First-principles data

r²SCAN run on TlAlH4 (I4/mcm) (remark: doubtful: it includes the strain energy of another functional's geometry) finished: heat of formation = 0.07 eV atom⁻¹
r²SCAN run on FeNi4S8 (R-3m) (remark: doubtful: it includes the strain energy of another functional's geometry) finished: heat of formation = -0.36 eV atom⁻¹
PBEsol+D3 run on MgSnAs2 (P3m1) finished: heat of formation = -0.22 eV atom⁻¹
PBE+D3 run on MgTl2N2 (R-3m) finished: heat of formation = 0.24 eV atom⁻¹
r2SCAN+D3(BJ) run on NbWO4 (Cmmm) (remark: doubtful: it includes the strain energy of another functional's geometry) finished: heat of formation = -2.35 eV atom⁻¹
GGA-PBEsol run on NaTiO2 (R3m) finished: heat of formation = -2.49 eV atom⁻¹
GGA-PBEsol run on orthorhombic PtGe finished: heat of formation = -0.51 eV atom⁻¹ [measured: formation enthalpy = -90.79 kJ/mol (direct synthesis calorimetry)]
PW91 run on RuPtNiSi6 (P3m1) finished: heat of formation = -0.33 eV atom⁻¹